At the HSE12s level, monoclinic ordered MnS0.75Te0.25 (space group Cm, monoclinic) (in the Cd4S3Te lattice) shows a calculated band gap of 1.4 eV.

At the r2SCAN meta-GGA level, FeSi-type PdAl (under +1.5% shear between [110] and [001]) (remark: without LO-TO splitting) shows a highest zone-center phonon frequency of 343 cm⁻¹.

According to B1WC, AgAlTe2 (space group I-42d) has a calculated band gap of 2.0 eV. Measurements on it find a band gap of 2.27 eV (300 K, room-temperature measurement quoted from Tell et al.).

At the HSE06 hybrid DFT level, monoclinic NaS (space group C2/m, monoclinic) shows a lattice constant a of 5.834 Å, a lattice constant b of 5.655 Å, a lattice constant c of 5.638 Å, a density of 2.156 g/cm³, a mean distance to the nearest neighbour of 2.481 Å and a β of the conventional cell of 114.2 °. As measured, NaS (α, Na2O2 type, P-62m) has a density of 2.01 g/cm³.

According to HSE06 hybrid DFT, hexagonal KCaSb (space group P6_3/mmc, hexagonal) has a calculated smallest direct gap of 1.288 eV.

At the DFT-LDA level, tetragonal CuZnSn2Sb4 (space group I-4, tetragonal) (at 4.5 gigapascals) shows a calculated band gap of 0.0 eV.

At the PBEsol+D3(BJ) level, chalcopyrite BeGeAs2 shows a volume of 19 Å³ per atom.

At the WC level, orthorhombic KNa2ZnH5 (space group Immm, orthorhombic) shows a volume of 13 Å³ per atom.